PBE gives HfTi3Si8 (Imm2) a density of states within about 0.4 eV of the Fermi energy of 0.290 states/eV per atom.
LDA predicts that Ge2As2Te5 (P-3m1, no. 164) (+1.6% (0001) biaxial strain, out-of-plane dimension fixed) has a strain energy of 4.941 meV atom⁻¹ and a mean in-plane stress (negative in compression) of 2.062 GPa.
PET-OMat-S (machine-learned potential) predicts that molybdenum aluminum selenide (Mo4AlSe8) (R3m, no. 160) (remark: doubtful) has a formation enthalpy of -0.65 eV atom⁻¹.
PBEsol gives hexagonal Cu5Gd (+2% [11-20] uniaxial strain) a unit-cell edge length a of 4.987 Å, a lattice constant c of 4.001 Å, a calculated density of 9.034 g/cm³, a nearest-neighbor distance averaged over all atoms of 2.531 Å, a shortest Cu–neighbor distance in the first coordination shell of 2.456 Å and a longest Cu–neighbour distance in the first coordination sphere of 2.544 Å. In the lab, unstrained Cu5Gd (P6/mmm) shows a = 5.01, c = 4.12 Å (diffraction).
SevenNet-l3i5 (machine-learned potential) gives tin silicide (SnSi11) (P3m1, no. 156) an elastic stiffness coefficient c44 of 37.09 GPa, a ν_VRH of 0.281, an empirical Vickers hardness estimate of 6.253 GPa, a longitudinal wave velocity of the polycrystalline aggregate of 7.035 km/s, an isotropic aggregate V_S of 3.881 km/s and a Debye characteristic temperature from elastic data of 462.9 K.
MACE-MPA-0 (machine-learned potential) predicts that CrCsP2Se7 (C2, no. 5) (-0.5% [100] uniaxial strain) has a strain energy of 0.089 meV atom⁻¹ and a uniaxial tensile stress (negative in compression) of -0.171 GPa.
PBEsol gives MnCo6Pt intermetallic (P4/mmm, no. 123) (+1.5% (100) biaxial strain, out-of-plane dimension fixed) (remark: doubtful: the average over energy may be far from the value at the Fermi level itself, and can even change the other way) a density of states within about 0.2 eV of the Fermi energy of 1.603 states/eV per atom and a DOS spin polarization near E_F of -21.42 %.
PBE+D3(BJ) predicts that Zr4SSe6Te (P3m1, no. 156) (biaxially strained by +0.5% in the (0001) plane) has a unit-cell edge length a of 3.751 Å, a lattice constant c of 24.30 Å, a calculated density of 5.599 g/cm³, a nearest-neighbor distance averaged over all atoms of 2.683 Å, a shortest S–neighbor distance in the first coordination shell of 2.564 Å and a longest S–neighbour distance in the first coordination sphere of 2.564 Å.
MACE-MPA-0 (machine-learned potential) gives zirconium niobium oxide (ZrNbO4) (P4/mmm, no. 123) a volume of 11.0 A^3/atom.
EAM (force field) predicts that Mg2Cu intermetallic (P6_222, no. 180) (+2% [1-100] uniaxial strain) (remark: doubtful: it relaxed to a cell whose proportions differ from the given one's by over 8%) has a strain energy of 0.956 meV atom⁻¹ and a uniaxial tensile stress (negative in compression) of 0.779 GPa.
PBE predicts that thortveitite-type manganese pyrovanadate (uniaxial strain ∥ [100]: +3%, transverse dimensions constant) has a m_h* (harmonic average over directions) of 1.012 m0, a largest local magnetic moment (spin contribution) of 4.299 μB, a strain energy of 3.406 meV atom⁻¹ and a uniaxial tensile stress (negative in compression) of 2.889 GPa. In the lab, unstrained Mn2V2O7 (alpha, triclinic, P-1) shows an ordered moment of 5.19 μB (single crystal, for Mn, 4 K, single-crystal neutron diffraction refinement).
EAM (force field) predicts that Pt2CuAl (P4/mmm) (+1.2% uniaxial strain along [001]) (remark: doubtful: it relaxed to a cell whose proportions differ from the given one's by over 8%; without LO-TO splitting) has a maximum zone-center phonon frequency (no LO-TO splitting) of 299 cm⁻¹.